Computed values

With DFT-PBE, we obtain for Co2La2O3Se2 in I4/mmm, #139 (ferromagnetic (101) planes stacked antiferromagnetically) (remark: doubtful: it includes the strain energy of another functional's geometry) an energy difference ΔE relative to the calculation started from ferromagnetic (FM) order of 43.82 meV per Co atom.
Calculations on Cd3ZnS3Se in Pm (+0.75% uniaxial strain along [010]) with GLLB-SC yield an electron effective mass of 0.15 m₀.
Calculations on VTi3Si2Ge2 in Pm with revPBE yield an electronic DOS in a window of about ±0.2 eV centered on the Fermi energy of 0.532 states/eV per atom.
With DFT-PBE, we obtain for Zn2SSe in R3m (+2.25% uniaxial strain along [1-100], other dimensions held) an average nearest-neighbor distance ⟨dNN⟩ of 2.400 Å, a minimum first-shell distance around Zn of 2.364 Å and a longest Zn bond length in the first coordination shell of 2.490 Å.
With DFT-PBE, we obtain for B5Cr2Ti2W in R-3m, #166 an enthalpy of formation of -0.3 eV per atom.
With HSE06@PBE, we obtain for Ta2O5 in Cmmm (-3% biaxial strain in the (001) plane) a calculated direct band gap of 4.448 eV. In experiments on unstrained Ta2O5 (Amm2), the band gap is 4.0 eV (powder, diffuse reflectance).
Calculations on GaInS6Y2 in P-6m2, #187 (at a pressure of 6 GPa) with DFT-PBEsol yield a cell volume per atom of 22 Å³/atom.
Calculations on Ga2TiO5 in C2/c (-0.8% uniaxial strain along [010]) with optB88-vdW yield a calculated bandgap of 2.3 eV.
Calculations on RuSi2Ti in Pmn21, #31 with MACE-MPA-0 (machine-learned potential) yield a cell volume per atom of 14 Å³/atom.
Calculations on Li2O6SnW in P4/m, #83 (at a pressure of 10 GPa) with GW (G0W0 from PBEsol) yield a calculated bandgap of 4.1 eV.
With DFT (LDA), we obtain for Fe4N in P-43m an electronic DOS in a window of about ±0.2 eV centered on the Fermi energy of 1.184 states/eV per atom.
Calculations on SnCO4 in I-4 (-1.2% biaxial strain in the (001) plane) with DFT-PBE yield a strain-induced change in total energy of 0.584 meV/atom and a mean in-plane stress σ∥ (positive = tensile) of -0.463 GPa.
With PBE+U, we obtain for Cr2O6Sn in Aea2, #41 a cell volume per atom of 10 Å³/atom.
Calculations on GeHgMgO3 in Pmm2, #25 (at a pressure of 12 GPa) with SCAN (remark: doubtful) yield an electronic DOS in a window of about ±0.4 eV centered on the Fermi energy of 0.053 states/eV per atom.
With rev-vdW-DF2, we obtain for MoS6Sn2 in C2/m, #12 ((001) in-plane biaxial strain of -3.6%) a calculated bandgap of 0.0 eV.
With DFT-PBE, we obtain for NaLaZr2O6 in Fm-3m (remark: doubtful: it includes the strain energy of another functional's geometry) a relative total energy (Amm2 phase taken as zero) of 93.66 meV/atom.